DFT results

tetragonal WOCl4 (tungsten(VI) oxytetrachloride) [I4, #79] was studied in BLYP, where its volume equals 73 Å³/atom. When it is measured, the volume is 23.94 Å³/atom (diffraction).
Heusler Co2MnSi [Fm-3m] was studied in optB88-vdW, where its spin moment of Co equals 1.06 μB and its spin moment of Mn equals 2.91 μB. Experiment gives Co2MnSi (Fm-3m) an ordered moment of 0.75 μB (Heusler, for Co) and an ordered moment of 3.6 μB (L21, for Mn).
LaTe3 [Cmcm] was studied in vdW-DF2, where its longitudinal speed of sound equals 2.89 km/s, its transverse speed of sound equals 1.52 km/s and its Debye temperature equals 141 K. Measurements on LaTe3 (Cmcm) find a Debye temperature of 180 K (from the low-temperature heat capacity, on a single crystal).
Within HSEsol, tetragonal AuI (gold monoiodide) [P42/ncm, #138] is found to have an energy of formation of -0.1 eV/atom. In experiments on it, the formation enthalpy is 0 eV/atom (298 K).
Within SCAN, FeB-type manganese monoboride [Pnma, #62] is found to have a lattice constant a of 5.467 Å, a lattice constant b of 2.955 Å and a lattice constant c of 4.094 Å. Experiment gives it a = 5.539, b = 2.962, c = 4.127 Å (single crystal, 295 K, single-crystal X-ray diffraction, on the paper's own axes).
Within BEEF-vdW, AlB2-type chromium diboride is found to have a longitudinal speed of sound of 9.77 km/s, a transverse speed of sound of 6.03 km/s and a Debye temperature of 995 K. Experimentally, CrB2 (P6/mmm) has a Debye temperature of 570 K (calorimetric, low temperature, acoustic modes only convention, low-temperature heat capacity).
Within r²SCAN+D3, hexagonal BaSn5 [P6/mmm, #191] is found to have a longitudinal speed of sound of 3.06 km/s, a transverse speed of sound of 1.56 km/s and a Debye temperature of 164 K. As measured, it has a Debye temperature of 182 K (roughly, from the low-temperature heat capacity, on a single crystal).
antifluorite disodium selenide was studied in HSE06+D3, where its lattice constant a equals 6.616 Å. Experimentally, it has a = 6.809 Å (diffraction).